DFT results

Crystal & Symmetry & Case & Theory & Remark & Result & observed \\
\hline
Au3CuO8Rb4 & Cm & - & r2SCAN & doubtful & hole mass (harmonic mean over directions) 2.241 m_e & - \\
InOP & C2/m & - & rev-vdW-DF2 & - & volume 19.4 Å³/atom & - \\
CCsN & Cc & at a pressure of 0.5 GPa & HSE06 & - & calculated band gap 6.59 eV & - \\
CoTi2Cu2 & P-3m1 & - & EAM (force field) & - & shear modulus (Hill average) 34.12 GPa; Young's modulus (Hill average) 92.74 GPa; elastic constant C11 158.3 GPa; elastic constant C12 94.88 GPa; elastic constant C13 70.58 GPa; elastic constant C33 199.8 GPa & - \\
CuO & Cmce & constrained to the SnO lattice & rev-vdW-DF2 & - & density of states within about 0.4 eV of the Fermi level 1.021 states/eV per atom; spin polarisation near the Fermi level -32.20 %; largest spin moment on one atom 0.511 μB & unstrained CuO (C2/c): ordered moment 0.6 μB (for Cu, approximate) \\
YScGaN3 & Imm2 & at 10 GPa & GW (G0W0@PBE) & - & calculated smallest direct gap 2.356 eV & - \\
MoS5SeSn2 & P3m1 & - & PBEsol+DMFT & - & calculated band gap 0.00 eV & - \\
CoGaU & P-62m & - & PBEsol & - & lattice constant a 6.432 Å; lattice constant c 3.952 Å; density 12.90 g/cm³; mean distance to the nearest neighbour 2.580 Å; shortest distance from U to its first shell of neighbours 2.738 Å; longest distance from U to its first shell of neighbours 3.321 Å & a = 6.693 Å (295 K), density 11.96 g/cm³ (300 K) \\
At2Pb & R-3m & - & rVV10 & - & volume 45.2 Å³/atom & - \\
HfSe8V2Zr & P2/m & at a pressure of 3 GPa & r²SCAN+D3(BJ) & - & net magnetic moment 0.19 μB/atom & - \\
IrS2 & P42/mnm & - & MACE-MPA-0 (machine-learned potential) & - & volume 17.7 Å³/atom & IrS2 (Pnma): volume 16.54 Å³/atom (diffraction) \\
CLa2NNi4Sb2 & C2/m & [010] axis strained uniaxially by -0.75% & r2SCAN & - & longest distance from N to its first shell of neighbours 1.913 Å; mean transverse strain 0.260 % & - \\
tetragonal Ru2Si3 & P-4c2 & - & PBEsol & - & volume 13.6 Å³/atom & volume 13.47 Å³/atom (diffraction) \\
MoPdPt & Cmmm & - & PBEsol+SOC & - & density of states within about 0.2 eV of the Fermi level 0.781 states/eV per atom & - \\
Al3GeIr4Rh4Zn4 & P-42m & - & optPBE-vdW & - & density of states within about 0.4 eV of the Fermi level 0.239 states/eV per atom & - \\
FeNi4Pd4 & I4/mmm & - & PET-OMat-S (machine-learned potential) & - & volume 13.1 Å³/atom & - \\